First-principles data

Experiment gives unstrained Bi2Se3 (R-3m) a volume of 28.38 Å³/atom (diffraction). With DFT (PBEsol), we obtain for Bi$_2$Se$_3$ (P31c, #159) (under biaxial strain of +2% in the (10$\bar{1}$0) plane) a mean atomic volume of 29.3 Å3/atom.
Calculations on D022 NbAl$_3$ (under biaxial strain of +2% in the (110) plane) with HSE06 hybrid DFT yield a mean atomic volume of 16.3 Å3/atom.
As measured, WS2 (R3m) has a volume of 17.74 Å³/atom (diffraction). With rVV10, we obtain for WS$_2$ (R$\bar{3}$m, #166) a mean atomic volume of 18.5 Å3/atom.
With PET-OMat-S (machine-learned potential), we obtain for Ga$_2$Al$_4$As$_3$N$_3$ (P3m1, #156) a mean atomic volume of 16.4 Å3/atom.
Calculations on HfTi$_2$Te$_6$ (P$\bar{3}$1m, #162) (under biaxial strain of -1.2% in the (0001) plane) with rev-vdW-DF2 yield a mean atomic volume of 27.2 Å3/atom.
Calculations on AgPd$_2$Zn (P4/mmm, #123) (optimized from a Cmmm geometry) with HSE06 hybrid DFT yield a mean atomic volume of 15.3 Å3/atom.
With vdW-DF2, we obtain for Ti2MoS2Se4 (P3m1) a mean atomic volume of 23.7 Å3/atom.
When C4H8N3O4P (P1) at ambient pressure is measured, the volume is 9.61 Å³/atom (293 K, diffraction). Calculations on C$_4$H$_8$N$_3$O$_4$P (P1, #1) (under 3 GPa) with rVV10 yield a mean atomic volume of 8.4 Å3/atom.
Calculations on AuCuNiSn (Ama2, #40) with DFT (PBEsol) yield a mean atomic volume of 14.8 Å3/atom.
In experiments on unstrained CaAl2O4 (P21/c), the volume is 12.76 Å³/atom (diffraction). With rigid-ion Morse (force field), we obtain for calcium ferrite-type CaAl2O4 (Pnma) (+1.5% biaxial strain in the (001) plane) a mean atomic volume of 9.5 Å3/atom.
With EAM (force field), we obtain for Fe$_3$Ni$_2$ (P4/mmm, #123) (-0.8% [100] uniaxial strain) a mean atomic volume of 10.5 Å3/atom.
Calculations on Cd6SSe4Te (C2/m) with DFT (PBEsol) yield a mean atomic volume of 22.7 Å3/atom.
Calculations on WGaI6 (F-43m) with PET-MAD-S 1.6 (machine-learned potential) yield a mean atomic volume of 41.4 Å3/atom.
Calculations on In$_3$GaAs$_4$ (Amm2, #38) (under biaxial strain of +4.5% in the (001) plane) with PET-MAD-S 1.6 (machine-learned potential) yield a mean atomic volume of 29.6 Å3/atom.
Calculations on Fe$_5$BSi$_2$ (I4/mcm, #140) with PET-OMat-S (machine-learned potential) yield a mean atomic volume of 10.3 Å3/atom.
With PET-MAD-S 1.6 (machine-learned potential), we obtain for CaYAg$_2$Ga$_4$ (Amm2, #38) a mean atomic volume of 19.5 Å3/atom.